{"compound": "rutile IrO2", "system": "uniaxial strain ε = +3% along [001]", "method": "SevenNet-0 (machine-learned potential)", "volume [Å^3/atom]": 11.0, "measured": "unstrained IrO2 (P42/mnm): volume = 10.68 Å³/atom (diffraction)"}
{"compound": "B2NP", "space_group": "R3m", "method": "GFN1-xTB (tight binding)", "volume [Å^3/atom]": 8.9}
{"compound": "Lu2S2Te", "space_group": "P-3m1", "method": "r²SCAN", "volume [Å^3/atom]": 25.2}
{"compound": "Zr2HfS4Se2", "space_group": "Cm", "method": "MACE-MPA-0+D3(BJ) (machine-learned potential)", "volume [Å^3/atom]": 22.7}
{"compound": "Zn2CdS3", "space_group": "P3m1", "system": "biaxial ε∥ = +2.4%, (11-20) plane", "method": "PET-OMAD-S (machine-learned potential)", "volume [Å^3/atom]": 21.6}
{"compound": "CrV3Mo2Nb2C4", "space_group": "I4mm", "method": "r²SCAN", "volume [Å^3/atom]": 11.6}
{"compound": "CrTa5", "space_group": "C2/m", "system": "uniaxial strain ε = -2% along [001]", "method": "PET-OMat-S (machine-learned potential)", "volume [Å^3/atom]": 17.1}
{"compound": "Al5Nb3", "space_group": "Cmmm", "method": "GAM", "volume [Å^3/atom]": 16.1}
{"compound": "Y3MgSi2", "space_group": "P4/mmm", "method": "r2SCAN+D3(BJ)-ATM", "volume [Å^3/atom]": 23.3}
{"compound": "Ba2TlSbO6", "space_group": "I4/m", "method": "LDA", "volume [Å^3/atom]": 14.4}
{"compound": "ordered Zn0.5Hg0.5Se0.5Te0.5", "space_group": "P3m1", "system": "biaxial ε∥ = +3%, (001) plane", "method": "r²SCAN", "volume [Å^3/atom]": 30.1}
{"compound": "ordered Cd0.75Zn0.25Se", "space_group": "R3m", "method": "r²SCAN", "volume [Å^3/atom]": 27.3}
{"compound": "ordered Hg0.8Mg0.2S", "space_group": "R-3m", "method": "HISS", "volume [Å^3/atom]": 20.1}
{"compound": "InHf2C", "space_group": "R3m", "method": "r2SCAN-L", "volume [Å^3/atom]": 17.6}
{"compound": "CdI2-type SiS2", "space_group": "P-3m1", "system": "uniaxial strain ε = +0.5% along [11-20]", "method": "PET-OMat-S+D3(BJ) (machine-learned potential)", "volume [Å^3/atom]": 18.0, "measured": "unstrained SiS2 (I-42d): volume = 21.34 Å³/atom (diffraction)"}
{"compound": "InBi3S6", "space_group": "R3m", "system": "biaxial ε∥ = +3%, (0001) plane", "method": "r2SCAN+D3(BJ)", "volume [Å^3/atom]": 25.8}